Calculated properties

- molybdenum cobalt boride (Mo3CoB3) in #63: DFT (PBEsol) formation energy from the elements -0.57 eV atom⁻¹
- fluorite-type PtAl2: DFT (PBEsol) formation energy from the elements -0.87 eV atom⁻¹ [expt.: formation enthalpy -0.8706 eV/atom (quoted from the de Boer and Pretorius compilations)]
- SnGe2SiO8 in #2: MACE-MPA-0+D3(BJ) (machine-learned potential) formation energy from the elements -2.10 eV atom⁻¹
- yttrium aluminum nitride (YAl2N3) in #47: PET-OMat-S (machine-learned potential) formation energy from the elements -1.10 eV atom⁻¹